According to DFT (r2SCAN), orthorhombic VRuRhIr [Pmmm] (remark: metallic, and in good metals electrons carry most of the heat) has a bulk over shear modulus of 1.70, a longitudinal sound speed of 6.36 km/s, a transverse sound speed of 3.65 km/s, a mean sound speed of 4.06 km/s, a Debye temperature of 507 K and a minimum lattice thermal conductivity of 1.3 W/(m K). According to r2SCAN+rVV10, Sr2ZnBiAs [Cmc21] has a bulk over shear modulus of 1.43, a longitudinal sound speed of 3.59 km/s, a transverse sound speed of 2.16 km/s, a mean sound speed of 2.39 km/s, a Debye temperature of 228 K and a minimum lattice thermal conductivity of 0.45 W/(m K). According to DFT (r2SCAN), orthorhombic SrAg2AlS4 [I222] (remark: metallic, and in good metals electrons carry most of the heat) has a bulk over shear modulus of 2.51, a longitudinal sound speed of 4.48 km/s, a transverse sound speed of 2.29 km/s, a mean sound speed of 2.56 km/s, a Debye temperature of 274 K and a minimum lattice thermal conductivity of 0.65 W/(m K). At the DFT (r2SCAN) level, monoclinic Zn3GeTe2F6 [C2] shows a bulk over shear modulus of 2.02, a longitudinal sound speed of 3.74 km/s, a transverse sound speed of 2.04 km/s, a mean sound speed of 2.28 km/s, a Debye temperature of 264 K and a minimum lattice thermal conductivity of 0.66 W/(m K). According to DFT (r2SCAN), YScPdAg [P4mm] (remark: metallic, and in good metals electrons carry most of the heat) has a bulk over shear modulus of 3.36, a longitudinal sound speed of 4.28 km/s, a transverse sound speed of 1.98 km/s, a mean sound speed of 2.23 km/s, a Debye temperature of 241 K and a minimum lattice thermal conductivity of 0.61 W/(m K). At the DFT (r2SCAN) level, trigonal AgZnGa [P3m1] (remark: metallic, and in good metals electrons carry most of the heat) shows a bulk over shear modulus of 5.72, a longitudinal sound speed of 3.57 km/s, a transverse sound speed of 1.34 km/s, a mean sound speed of 1.52 km/s, a Debye temperature of 179 K and a minimum lattice thermal conductivity of 0.54 W/(m K). At the DFT (r2SCAN) level, hexagonal Ce3CuSnS7 [P6_3] shows a bulk over shear modulus of 2.18, a longitudinal sound speed of 4.21 km/s, a transverse sound speed of 2.24 km/s, a mean sound speed of 2.51 km/s, a Debye temperature of 262 K and a minimum lattice thermal conductivity of 0.60 W/(m K). According to DFT (r2SCAN), RhIr3Ga4 [P4/mmm] (remark: metallic, and in good metals electrons carry most of the heat) has a bulk over shear modulus of 3.71, a longitudinal sound speed of 4.71 km/s, a transverse sound speed of 2.10 km/s, a mean sound speed of 2.37 km/s, a Debye temperature of 294 K and a minimum lattice thermal conductivity of 0.86 W/(m K). According to DFT (r2SCAN), orthorhombic SrCa2Pd [Cmcm] (remark: metallic, and in good metals electrons carry most of the heat) has a bulk over shear modulus of 1.97, a longitudinal sound speed of 3.43 km/s, a transverse sound speed of 1.89 km/s, a mean sound speed of 2.11 km/s, a Debye temperature of 193 K and a minimum lattice thermal conductivity of 0.38 W/(m K). At the DFT (r2SCAN) level, orthorhombic ScTi5Ru6 [Immm] (remark: metallic, and in good metals electrons carry most of the heat) shows a bulk over shear modulus of 1.99, a longitudinal sound speed of 6.54 km/s, a transverse sound speed of 3.59 km/s, a mean sound speed of 4.00 km/s, a Debye temperature of 486 K and a minimum lattice thermal conductivity of 1.3 W/(m K). According to r2SCAN+U, tetragonal CaLaMo2O8 [I-4] has a bulk over shear modulus of 3.51, a longitudinal sound speed of 5.16 km/s, a transverse sound speed of 2.35 km/s, a mean sound speed of 2.64 km/s, a Debye temperature of 330 K and a minimum lattice thermal conductivity of 0.96 W/(m K). According to DFT (r2SCAN), rhombohedral CaGa2As2 [R-3m] has a bulk over shear modulus of 1.40, a longitudinal sound speed of 5.03 km/s, a transverse sound speed of 3.04 km/s, a mean sound speed of 3.36 km/s, a Debye temperature of 352 K and a minimum lattice thermal conductivity of 0.77 W/(m K). According to DFT (r2SCAN), orthorhombic RuSeS [Fdd2] has a bulk over shear modulus of 1.51, a longitudinal sound speed of 6.40 km/s, a transverse sound speed of 3.79 km/s, a mean sound speed of 4.20 km/s, a Debye temperature of 487 K and a minimum lattice thermal conductivity of 1.2 W/(m K). At the DFT (r2SCAN) level, monoclinic MgNbPd4 [C2/m] (remark: metallic, and in good metals electrons carry most of the heat) shows a bulk over shear modulus of 2.87, a longitudinal sound speed of 4.94 km/s, a transverse sound speed of 2.41 km/s, a mean sound speed of 2.71 km/s, a Debye temperature of 323 K and a minimum lattice thermal conductivity of 0.87 W/(m K). At the DFT (r2SCAN) level, monoclinic BiTaO4 [Cm] shows a bulk over shear modulus of 2.51, a longitudinal sound speed of 4.32 km/s, a transverse sound speed of 2.20 km/s, a mean sound speed of 2.47 km/s, a Debye temperature of 296 K and a minimum lattice thermal conductivity of 0.79 W/(m K). According to DFT (r2SCAN), La2PdPtO6 [C2/m] has a bulk over shear modulus of 3.96, a longitudinal sound speed of 5.01 km/s, a transverse sound speed of 2.18 km/s, a mean sound speed of 2.46 km/s, a Debye temperature of 307 K and a minimum lattice thermal conductivity of 0.92 W/(m K). According to DFT (r2SCAN), trigonal CaTiTeO6 [P-31c] has a bulk over shear modulus of 2.06, a longitudinal sound speed of 6.39 km/s, a transverse sound speed of 3.47 km/s, a mean sound speed of 3.87 km/s, a Debye temperature of 493 K and a minimum lattice thermal conductivity of 1.4 W/(m K). According to DFT (r2SCAN), Y2MnS4 [Fd-3m] has a bulk over shear modulus of 2.51, a longitudinal sound speed of 5.41 km/s, a transverse sound speed of 2.76 km/s, a mean sound speed of 3.09 km/s, a Debye temperature of 317 K and a minimum lattice thermal conductivity of 0.72 W/(m K). According to DFT (r2SCAN), tetragonal SrMnPdGe2 [I-4m2] (remark: metallic, and in good metals electrons carry most of the heat) has a bulk over shear modulus of 1.68, a longitudinal sound speed of 4.60 km/s, a transverse sound speed of 2.65 km/s, a mean sound speed of 2.94 km/s, a Debye temperature of 324 K and a minimum lattice thermal conductivity of 0.75 W/(m K). At the r2SCAN+U level, 6H-Ba3FeIr2O9 (remark: metallic, and in good metals electrons carry most of the heat) shows a bulk over shear modulus of 2.34, a longitudinal sound speed of 5.16 km/s, a transverse sound speed of 2.69 km/s, a mean sound speed of 3.01 km/s, a Debye temperature of 376 K and a minimum lattice thermal conductivity of 1.0 W/(m K). According to DFT (r2SCAN), monoclinic Sr5Cr2N6 [C2/c] has a bulk over shear modulus of 2.13, a longitudinal sound speed of 5.44 km/s, a transverse sound speed of 2.92 km/s, a mean sound speed of 3.26 km/s, a Debye temperature of 378 K and a minimum lattice thermal conductivity of 0.95 W/(m K). According to DFT (r2SCAN), monoclinic Sc2Fe2CP2 [C2/m] (remark: metallic, and in good metals electrons carry most of the heat) has a bulk over shear modulus of 1.47, a longitudinal sound speed of 6.65 km/s, a transverse sound speed of 3.98 km/s, a mean sound speed of 4.40 km/s, a Debye temperature of 556 K and a minimum lattice thermal conductivity of 1.5 W/(m K). At the r2SCAN+rVV10 level, tetragonal In2SeS2 [I4_1md] shows a bulk over shear modulus of 1.66, a longitudinal sound speed of 3.01 km/s, a transverse sound speed of 1.74 km/s, a mean sound speed of 1.93 km/s, a Debye temperature of 185 K and a minimum lattice thermal conductivity of 0.37 W/(m K). According to DFT (r2SCAN), cubic ScV2Al20 [Fd-3m] (remark: metallic, and in good metals electrons carry most of the heat) has a bulk over shear modulus of 1.69, a longitudinal sound speed of 7.69 km/s, a transverse sound speed of 4.42 km/s, a mean sound speed of 4.91 km/s, a Debye temperature of 581 K and a minimum lattice thermal conductivity of 1.5 W/(m K). When it is measured, the Debye temperature is 536 K (CeCr2Al20-type cubic, ceramic, calorimetric, heat capacity).